Calculated properties

Within r²SCAN, PdCoNiAuIn6 [Pm, No. 6] (+3% biaxial strain in the (001) plane) is found to have a density of states N(E) averaged over approximately EF ± 0.2 eV of 0.332 states/eV per atom and an avg. in-plane stress (+ = tension) of 4.756 GPa.
calcium cadmium germanide (Ca3Cd2Ge4) [C2/m, No. 12] (on the lattice of Ca3In2Ge4) was studied in MS-B86bl, where its density of states N(E) averaged over approximately EF ± 0.2 eV equals 0.349 states/eV per atom.
intermetallic CoLi7 [Fm-3m, No. 225] was studied in PET-OMat-S (machine-learned potential) (remark: not the ground state), where its longitudinal wave velocity of the polycrystalline aggregate equals 4.349 km/s, its transverse sound velocity vt of the polycrystalline aggregate equals 2.232 km/s and its Debye temperature derived from elastic moduli equals 294.3 K.
Within PET-MAD-S 1.6 (machine-learned potential), Ga2B2As3Sb [P3m1] (+1% biaxial strain in the (10-10) plane) is found to have a cell volume per atom of 19.5 A^3/atom.
Within MS-B86bl, Ba4BiTe2Br [I4/mmm, No. 139] is found to have a cell volume per atom of 44.9 A^3/atom.
Within r²SCAN+D3(BJ), alpha-tetrathiafulvalene (C6H4S4) [P2_1/c, No. 14] is found to have a cell volume per atom of 13.5 A^3/atom. In the lab, it shows a volume of 14.38 Å³/atom (290 K, diffraction).
Within HSE06+D3, C4H12Ag2N4O8Pt [P2_1/c, No. 14] (at 1 GPa) is found to have a calculated direct band gap of 2.824 eV.
intermetallic Ag7Pb3 [C2/m, No. 12] (at 10 GPa) was studied in r²SCAN, where its density of states N(E) averaged over approximately EF ± 0.2 eV equals 0.277 states/eV per atom.
Within rev-vdW-DF2, F [I4/m] (at 2 GPa) is found to have a hole effective mass (harmonic mean over directions) of 4.450 m_0.
CuSnO3 [R-3] was studied in SevenNet-0 (machine-learned potential), where its C11 equals 207.1 GPa, its C12 equals 196.8 GPa, its C13 equals 114.2 GPa, its C33 equals 180.7 GPa and its C44 equals -78.03 GPa.
Within r²SCAN, aluminum bismuth oxide (AlBiO3) [C2/m, No. 12] (remark: doubtful: two programs disagree under PBEsol) is found to have a hole effective mass (harmonic mean over directions) of 1.772 m_0.
TaS2 [R-3m] (at 1.5 GPa) was studied in SCAN, where its density of states N(E) averaged over approximately EF ± 0.2 eV equals 0.491 states/eV per atom.
intermetallic HfTiCu [P4/nmm, No. 129] (-0.75% biaxial strain in the (110) plane) was studied in GGA-PBEsol, where its density of states N(E) averaged over approximately EF ± 0.2 eV equals 0.618 states/eV per atom, its strain-induced change in total energy equals 1.210 meV per atom and its avg. in-plane stress (+ = tension) equals -1.483 GPa.
Within HSE, LaCr2SiGeC [P4mm, No. 99] is found to have a density of states N(E) averaged over approximately EF ± 0.2 eV of 0.305 states/eV per atom, a spin polarization ratio near the Fermi energy of 19.54 %, a Hill-averaged shear modulus GH of 91.88 GPa, a modulus of elasticity (Hill average) of 221.1 GPa, a C11 of 248.0 GPa and a C12 of 98.45 GPa.
Al7N5P2 [I-4m2, No. 119] was studied in GGA-PBEsol, where its cell volume per atom equals 12.7 A^3/atom.
Within GGA-PBEsol, intermetallic Sc2Mn3Fe [P6_3/mmc, No. 194] is found to have a C13 of 120.8 GPa, a C33 of 298.1 GPa, a C44 of 51.73 GPa, a highest spin moment of any atom of 0.972 Bohr magnetons, a Poisson's ratio from the Hill-averaged bulk and shear moduli of 0.361 and a longitudinal wave velocity of the polycrystalline aggregate of 6.235 km/s.